DFT results

[DFT (PBE)] (110)-oriented face-centered cubic Pd surface, 12.5 Å thick: work function φ = 4.83 eV; vs measured: work function = 5.13 eV ((110) face, Experiment quoted from Yagi et al.)
[DFT (PBEsol)] (110)-oriented cubic NiSiTi surface in F-43m, 3.9 Å thick (remark: doubtful: the gap is so narrow that the bands may be crossed or inverted): calculated E_g = 0.10 eV
[vdW-DF-cx] trigonal IrRu3 in P-3m1: DOS within ~0.4 eV of E_F = 0.868 states/eV per atom
[optB88-vdW] orthorhombic AgCuPtZn in Pmm2: DOS within ~0.2 eV of E_F = 0.294 states/eV per atom, average band velocity magnitude at E_F = 8.691 10⁵ m/s
[DFT (PBEsol)] orthorhombic AlN3Sc2 in Immm, Ge substituting for Al, -1.5% biaxial strain in the (001) plane (cubic {110}), 1 in 5 substituted: a = 3.015 Å, unit cell dimension b = 4.353 Å, c-axis length = 9.223 Å, ⟨d_NN⟩ (dopant site, 6-fold coordination) = 2.093 Å, relative variation of the volume per atom = 0.178 %
[PET-OMat-S (machine-learned potential)] rock-salt ClCs in Fm-3m, S substituting for Cl, site fraction 1/16: substitution energy E_sub = 3.24 eV
[HSE06@PBE] Ga2PAs in P3m1: calculated smallest valence-to-conduction band gap at the same k-point = 1.424 eV; vs measured: GaP0.5As0.5 (alloy, F-43m): smallest direct gap = 2.04 eV (polycrystal, 1e+17 carriers per cm³, 300 K, electroreflectance)
[DFT (PBE)] orthorhombic HfO6PbSrTi in Pmmm (remark: doubtful: the cell and its end members may not have kept one structure): mixing energy relative to Sr2HfTiO6 and Pb2HfTiO6 in the P4/mmm structure = -0.908 meV atom⁻¹
[LDA (VWN)] (110)-oriented β-Sn surface in I4_1/amd, 8.4 Å thick (remark: doubtful): DOS within ~0.2 eV of E_F = 0.666 states/eV per atom
[DFT (PBEsol)] hexagonal CaNi2Si in P6_3/mmc: ΔE_f = -0.55 eV atom⁻¹
[r2SCAN meta-GGA] rhombohedral F3In in R-3c, Zn substituting for In, site fraction 1/8: total spin moment m_s of the cell = 1 Bohr magnetons, max. atomic spin moment m_s = 0.233 Bohr magnetons
[DFT (PBEsol)] (110)-oriented tetragonal Al2CoRu surface in P4/mmm, 4.1 Å thick: surface energy σ = 2.59 J/m2
[DFT (PBEsol)] rock-salt TiN in Fm-3m, C substituting for N, 1 in 16: a = 4.210 Å, ⟨d_NN⟩ (dopant site, 6-fold coordination) = 2.090 Å, relative variation of the volume per atom = 0.404 %
[PET-OMat-S (machine-learned potential)] (110)-oriented tetragonal Al3NiRu surface in I4mm, 4.4 Å thick: surface energy σ = 1.66 J/m2
[MACE-MPA-0 (machine-learned potential)] tetragonal AuZr2 in I4/mmm: mean atomic volume = 21.1 Å³ per atom; vs measured: volume = 20.52 Å³/atom (diffraction)
[PET-OMat-S (machine-learned potential)] monoclinic ordered Sc0.8Al0.2N in C2/m: G_VRH = 143.7 GPa, Young's modulus E in the Hill approximation = 347.6 GPa, Poisson's ratio (Hill) = 0.209, longitudinal sound velocity v_l (polycrystalline) = 9.658 km/s, transverse sound velocity v_t of the polycrystalline aggregate = 5.857 km/s, Debye temperature Θ_D from the average sound velocity = 867.2 K
[HSE06 hybrid DFT] (111)-oriented cuprite-type Ag2O surface, 5.4 Å thick: calculated smallest valence-to-conduction band gap at the same k-point = 1.594 eV; vs measured: bulk Ag2O (Pn-3m): band gap = 1.2 eV
[DFT (PBEsol)] tetragonal Al2CuNi in P4/mmm: DOS within ~0.4 eV of E_F = 0.251 states/eV per atom
[DFT (PBEsol)] ScAlN2 in P4/mmm, (110) surface, 12.9 Å film: ionization potential = 3.69 eV
[PET-OMat-S (machine-learned potential)] Zr2Fe in I4/mcm, (101) surface, 8.3 Å film: surface energy σ = 1.61 J/m2
[PET-OMat-S (machine-learned potential)] cubic ordered GaSb0.25As0.75 in P-43m: G_VRH = 35.08 GPa, Young's modulus E in the Hill approximation = 86.54 GPa, mixing energy relative to GaSb and GaAs in the F-43m structure = 22.48 meV atom⁻¹, Poisson's ratio (Hill) = 0.234, empirical Vickers hardness estimate = 5.296 GPa, longitudinal sound velocity v_l (polycrystalline) = 4.439 km/s
[DFT-LDA] Sn3SiS4Se4, sheet: effective mass of electrons = 0.32 m_e
[PET-OMAD-S (machine-learned potential)] (11-20)-oriented hexagonal BrSbSn2 surface in P-6m2, 4.3 Å thick: surface energy σ = 0.32 J/m2
[r2SCAN meta-GGA] monoclinic O9Pb3Ti2Zr in Cm, F substituting for O (site 3 of 6), site fraction 1/18 (remark: doubtful: it includes the strain energy of another functional's geometry): substitution energy E_sub = -0.11 eV